beta-magnesium chloride (P-3m1) | SevenNet-0+D3(BJ) (machine-learned potential) | cell volume per atom 22.5 Å^3/atom [expt.: volume 22.68 Å³/atom (diffraction)]